Simulation summary

formula & space group & system & method & result & observed \\
\hline
A15 Ti3Ir & Pm-3n & (211) surface & r2SCAN & work function 3.75 eV & - \\
ZnPdZr6 & I4/mmm & (100) surface & r2SCAN & adsorption energy of H by r2SCAN -0.97 eV; adsorption energy of O by r2SCAN -3.70 eV; adsorption energy of H less that of O by r2SCAN 2.73 eV & - \\
Pd2InAl & Fm-3m & - & r2SCAN & calculated band gap 0.00 eV & - \\
AsTeSe2 & P1 & - & vdW-DF3-opt2 & net moment 0.00 μB per atom & - \\
Ni3As2O8 & P2_1/c & - & r2SCAN+U & volume 11.4 Å³ per atom & Ni3As2O8 (Cmce): volume 10.51 Å³/atom (diffraction) \\
SrNi10Sb6 & Pnma & (100) surface & r2SCAN & adsorption energy of H by r2SCAN -0.559 eV & - \\
Ni12FeTi3 & P-6m2 & - & r2SCAN & net moment 0.34 μB per atom & - \\
Cr2MgO4 & Cmcm & neutral vacancy on the oxygen sublattice & r2SCAN+U & change of the net moment by a vacancy 0.00 μB & - \\